compound, space group, case, functional, remark, result, lab value
Al2S2Se, Imm2, -, r²SCANh, -, theoretical band gap 2.23 eV, -
ordered HgTe0.5S0.5, P-4m2, -, Stillinger-Weber (force field), -, volume 29.1 Å³ per atom, -
SnAuMg2, P4/mmm, -, LDA, -, mean Fermi velocity 10.87 10⁵ m/s, -
Ti5MoCo4, P4/mmm, -0.75% biaxial strain in the (110) plane, r²SCAN, -, "density of states within about 0.2 eV of the Fermi level 0.959 states/eV per atom; energy relative to the unstrained cell 1.198 meV/atom; mean in-plane stress, positive in tension -2.095 GPa", -
AlCuAg2, Pmmm, -, GGA-PBEsol, without LO-TO splitting, highest zone-center phonon 244 cm⁻¹, -
AgPdY2, Fm-3m, -, TPSS, -, formation energy -0.56 eV per atom, -
Cs4TeSeS4, Cm, -, HSE06, -, theoretical band gap 2.15 eV, -
Al3InP3As, Pmm2, under 3 GPa pressure, GGA-PBEsol, without LO-TO splitting, highest zone-center phonon 454 cm⁻¹, -
TaNbN2, Fmmm, -, PET-OMAD-S (machine-learned potential), -, volume 12.5 Å³ per atom, -
Al5Mg, P-6m2, -, PBEsol+D3, -, theoretical band gap 0.00 eV, -
CrNbN, P4/nmm, -, HSE12s, -, density of states within about 0.2 eV of the Fermi level 0.296 states/eV per atom, -
La3Zr2N4, P-3m1, -, GGA-PBEsol, -, volume 16.8 Å³ per atom, -
ZnNaRb2F6, Fm-3m, at the lattice parameters of K2NaZnF6, SevenNet-0 (machine-learned potential), without LO-TO splitting, highest zone-center phonon 397 cm⁻¹, -
chalcopyrite zinc tin diphosphide, -, -, B3LYP, -, theoretical band gap 1.98 eV, band gap 1.68 eV
MnCaC2O6, R-3, -, r²SCAN, -, largest spin moment on one atom 4.435 μB, -
AlMg3Pd4, I4/mmm, -, HSE06, -, volume 15.4 Å³ per atom, -
VZrBr6, P-31m, -, r²SCAN+D3(BJ), -, highest zone-centre vibration of the computed cell 278.5 cm⁻¹; largest spin moment on one atom 2.512 μB, -
PbTiO3, C2/m, -, GGA-PBEsol, without LO-TO splitting, highest zone-center phonon 661 cm⁻¹, "PbTiO3 (tetragonal, P4mm): highest zone-centre phonon 794 cm⁻¹ (single crystal, A1(LO3) mode, Raman)"
TiNbAu, P4/nmm, +2.4% uniaxial strain along [100], MACE-MPA-0 (machine-learned potential), without LO-TO splitting, highest zone-center phonon 224 cm⁻¹, -
SnY2Se4, C2/m, -, r²SCAN, -, lattice constant a 15.53 Å; lattice constant b 4.145 Å; lattice constant c 7.174 Å; density 4.886 g/cm³; mean distance to the nearest neighbour 2.843 Å; β of the conventional cell 115.6 °, -
Zr2HfO6, Cm, -, r²SCAN, -, mean distance from the Zr site to its 6 nearest neighbours 2.106 Å, -
Al4RhSrSi2, P4/mmm, -, GGA-PBEsol, -, density of states within about 0.2 eV of the Fermi level 0.216 states/eV per atom, -
BaGeSb, P-6m2, -, GGA-PBEsol, -, "Drude plasma energy (mean over directions) 4.358 eV; Drude plasma energy (in the basal plane) 4.590 eV; Drude plasma energy (along c) 3.853 eV; resistivity times mean free path, ρλ (mean over directions) 19.45 10⁻¹⁶ Ω m²; resistivity times mean free path, ρλ (in the basal plane) 17.99 10⁻¹⁶ Ω m²; resistivity times mean free path, ρλ (along c) 23.23 10⁻¹⁶ Ω m²", -
Ge2BiSbSe5, Cm, -, SevenNet-0 (machine-learned potential), -, lowest optical phonon at the zone centre (negative if imaginary) -78.63 cm⁻¹, -
Sn4NiPd, R-3m, -, PET-OMat-S (machine-learned potential), -, formation energy -0.26 eV per atom, -
V3Zr, Fm-3m, -, r²SCAN, -, lowest optical phonon at the zone centre (negative if imaginary) 108.2 cm⁻¹, -
ordered Mg0.8Cd0.2O, I4/m, at the lattice parameters of Mg4ZnO5, DD-RSH-CAM, -, theoretical smallest direct gap 7.214 eV, -
GaTl2La3, P-3m1, -, GGA-PBEsol, doubtful: it relaxed to a cell whose proportions differ from the given one's by over 8%, density of states within about 0.4 eV of the Fermi level 0.854 states/eV per atom, -
LiGeNO, Pmmn, -, GGA-PBEsol, -, lowest optical phonon at the zone centre (negative if imaginary) 182.6 cm⁻¹; mean electronic relative permittivity 5.246; long-wavelength refractive index (mean over directions) 2.290, -
Ta5MoSi2, P-4m2, -, HSE06, doubtful: it includes the strain energy of another functional's geometry, formation energy -0.37 eV per atom, -
PrOF, P4/nmm, -, HSE06, -, largest spin moment on one atom 1.902 μB, -
InPdSb, P3m1, -, WC, -, density of states within about 0.2 eV of the Fermi level 0.444 states/eV per atom; mean Fermi velocity 9.079 10⁵ m/s, -